Simulation summary

Within PBEsol, CdHg3Sb4As4 (R3m, no. 160) is found to have a heat of formation of 0.09 eV per atom.

Within HSE06, PbHg2SeTe2 (P3m1, no. 156) (remark: doubtful: it includes the strain energy of another functional's geometry) is found to have a heat of formation of -0.21 eV per atom.

Within r2SCAN, CuAu-ordered CuInTe2 (P-4m2) is found to have a crystal density of 5.928 g/cm^3, a nearest-neighbor distance averaged over all atoms of 2.649 Å, a lattice parameter along the a axis of 4.416 Å, a lattice constant c of 6.227 Å and a minimum pair distance r_min around Cu sites of 2.590 Å. Experimentally, CuInTe2 (chalcopyrite, I-42d) has a density of 6.1 g/cm³.

Within HSE06, Hf5BN4 (I4/m, no. 87) is found to have a mean atomic volume of 12.0 A^3/atom.

K2InBiBr6 (R3) was studied in r2SCAN, where its directional harmonic mean hole mass ⟨1/mh*⟩⁻¹ equals 0.337 m_0.

Within r2SCAN, LaPtNiSi (R3m, no. 160) (fixed LaPtNiAl cell) is found to have an electron-phonon resistivity at 300 K of 18.5 micro-ohm cm.

Within r2SCAN, Pt2CuAl (P4/mmm, no. 123) is found to have a mean atomic volume of 13.8 A^3/atom.

Within SevenNet-l3i5+D3(BJ) (machine-learned potential), K2SrOsO6 (Fm-3m, no. 225) is found to have a bulk modulus B0 of 72 GPa.

Within PET-OMat-S (machine-learned potential), Ba2InO3Br (P4/nmm) (+2% biaxial strain in the (001) plane, other dimensions held) is found to have a strain energy per atom of 7.290 meV atom⁻¹ and a ⟨σ∥⟩ (tension positive) of 2.611 GPa.

Within HSE12+SOC, TaSi2C3 (P63mc, no. 186) is found to have a density of states N(E) averaged over approximately EF ± 0.4 eV of 0.198 states/eV per atom.

Within SevenNet-0 (machine-learned potential), Ca2AlO4 (I4/mmm, no. 139) is found to have a lowest ω_opt(Γ) (< 0 if imaginary) of 131.6 cm⁻¹.

LuFCl2 (C2/c, no. 15) (at a pressure of 12 GPa) was studied in r2SCAN, where its εs equals 8.6.

Zr2P2S (I4/mmm) was studied in rSCAN, where its density of states N(E) averaged over approximately EF ± 0.2 eV equals 0.173 states/eV per atom.

Within LDA, MgTe (F-43m) is found to have a mean atomic volume of 32.5 A^3/atom. In experiments on MgTe (P63mc), the volume is 33.00 Å³/atom (diffraction).

V4C2AsSe (P-6m2, no. 187) was studied in PBEsol, where its lowest ω_opt(Γ) (< 0 if imaginary) equals 124.3 cm⁻¹, its basal-plane ρe-ph at 300 K equals 37.45 micro-ohm cm, its phonon-limited resistivity along the c axis at 300 K equals 33.63 micro-ohm cm, its electron-phonon coupling parameter equals 0.554 and its average distance an electron travels between collisions at 300 K equals 3.442 nm.

Within MS0, Ti2TaC3 (P-3m1) is found to have a mean atomic volume of 10.5 A^3/atom.

RbPbTlBr6 (P312, no. 149) (+0.75% equibiaxial strain in (11-20)) was studied in PBEsol, where its average electronic part of the relative permittivity equals 3.682 and its static refractive index n(0) averaged over directions equals 1.919.

Within HSE06, Ca4TiN4 (P-1) is found to have a calculated energy gap of 2.50 eV.

Within HSE06, MnPd5 (Cmmm, no. 65) is found to have a mean atomic volume of 15.0 A^3/atom.

Within PET-OMat-S (machine-learned potential), SrEuAu2P2 (Imm2) is found to have a heat of formation of -0.93 eV per atom.

Within PBE0, Cd5HgSe2Te4 (C2, no. 5) is found to have a calculated energy gap of 1.69 eV.

Within PET-OMAD-S (machine-learned potential), gray tin (tin) is found to have an arithmetic mean of the Voigt and Reuss shear moduli of 18.45 GPa, a VRH-averaged elastic modulus E of 48.25 GPa, an elastic stiffness constant C11 of 57.81 GPa, an elastic stiffness constant C12 of 33.85 GPa, an elastic stiffness constant C44 of 24.65 GPa and a highest phonon frequency at q = 0 for the cell used in the calculation of 183.2 cm⁻¹. Measurements on it find a C11 of 69 GPa (cubic, single crystal), a C12 of 29 GPa (diamond) and a C44 of 32 GPa (inelastic neutron scattering data). Measurements on Sn (I41/amd) find a Young's modulus of 44.3 GPa (298 K, commercially pure). Measurements on Sn (tetragonal, I41/amd) find a shear modulus of 18.4 GPa.

Within HSE06, Ga3AlPSb3 (Cm, no. 8) (+2% equibiaxial strain in (010)) is found to have a calculated energy gap of 0.54 eV.

NbRhPtCu (I-4m2) was studied in LDA, where its mean atomic volume equals 14.1 A^3/atom.